First-principles data

| crystal | symmetry | system | measured | method | remark | result |
|---|---|---|---|---|---|---|
| K2CdGeTe4 | No. 82 | - | - | SevenNet-0+D3(BJ) (machine-learned potential) | doubtful: it relaxed to a cell whose proportions differ from the given one's by over 8% | volume per atom 34.2 Å^3/atom |
| MnFe2Ni | No. 139 | biaxial ε∥ = +1%, (001) plane | - | MEAM (force field) | - | volume per atom 11.9 Å^3/atom |
| 1T-platinum ditelluride | - | uniaxial ε_[11-20] = +1%, ε⊥ = 0 | PtTe2 (1T monolayer, P-3m1): band gap 0.51 eV (monolayer, film, scanning tunneling spectroscopy) | HSE12+SOC | - | calculated E_gap 0.00 eV |
| Pb3S2Se | No. 63 | - | - | r2SCAN+rVV10 | - | conduction-band effective mass 0.16 m_e |
| Ag3Pd5Ni2 | No. 6 | - | - | LDA | - | magnetic moment 0.16 μB per atom |
| La2Pt2Al | No. 71 | - | - | PBEsol | without LO-TO splitting | highest phonon wavenumber at q = 0 (without LO–TO splitting) 291 cm-1 |
| MnGa2 | P4/mmm | - | - | r2SCAN | - | magnetic moment 0.70 μB per atom |
| Zr6CN5 | No. 162 | - | - | HSE06 | - | volume per atom 12.1 Å^3/atom |